Computed values

| formula | space group | case | method | remark | result | lab value |
|---|---|---|---|---|---|---|
| BaSrCuAs2 | Cmc21 | +4.5% shear strain between [001] and [010] | GGA-PBEsol | - | min. optical phonon freq. at Γ (imag. as negative) 50.21 cm⁻¹ | - |
| trigonal SrAg$_{2}$Se$_{2}$ | P$\bar{3}$m1 | - | GGA-PBEsol | - | V/N 23.7 Å3/atom | - |
| pyrite-type SiO$_{2}$ | - | - | LAK | - | calculated minimum direct energy gap 5.478 eV | SiO2 (P42/mnm): optical gap = 8.75 eV (single crystal, 290 K, optical absorption threshold) |
| monoclinic CdSn$_{2}$I$_{3}$Br$_{3}$ | Cm | - | rVV10 | - | directionally averaged hole effective mass (harmonic mean) 0.710 mₑ; Hill-averaged shear modulus G$_{H}$ 7.73 GPa; Hill-averaged Young's modulus 20.34 GPa; highest Γ-point phonon frequency of the simulation cell 138.8 cm⁻¹; Poisson's ratio (Voigt–Reuss–Hill average) 0.316 | - |
| trigonal B$_{3}$P$_{2}$Sb | P3m1 | - | PBEsol on HSE06 bands+SOC | - | μ$_{h}$ in the basal plane at room temperature 2440 cm²/(V s); hole mobility parallel to c at room temperature 599.8 cm²/(V s); average hole mobility in the strained plane at room temperature 2440 cm²/(V s); 300 K hole mobility in the direction normal to the strained plane 599.8 cm²/(V s) | - |
| hexagonal TaMoSi | P$\bar{6}$2m | - | GGA-PBEsol | - | bulk modulus K 245 GPa | - |
| orthorhombic KNbO$_{3}$ | - | - | r²SCAN | without LO-TO splitting | highest-frequency Γ mode without LO–TO splitting 603 cm⁻¹ | highest zone-centre phonon = 600 cm⁻¹ (orthorhombic perovskite, ceramic, 300 K, Raman) |
| orthorhombic In$_{2}$GaAl$_{2}$Sb$_{5}$ | Imm2 | - | GGA-PBEsol | - | V/N 31.1 Å3/atom | - |
| tetragonal PbZn$_{4}$SeTe$_{4}$ | I4/mmm | - | GGA-PBEsol | - | ΔE$_{f}$ -0.20 eV atom⁻¹ | - |
| In7As2Sb5 | R3m | +0.75% uniaxial strain along [11-20] | PET-MAD-S 1.6 (machine-learned potential) | - | V/N 33.1 Å3/atom | - |
| cubic HfTiMoPd | F$\bar{4}$3m | - | r²SCAN | - | ΔE$_{f}$ -0.39 eV atom⁻¹ | - |
| cubic Be$_{4}$Se$_{3}$O | P$\bar{4}$3m | -2% [110] uniaxial strain | r²SCAN | without LO-TO splitting | highest-frequency Γ mode without LO–TO splitting 668 cm⁻¹ | - |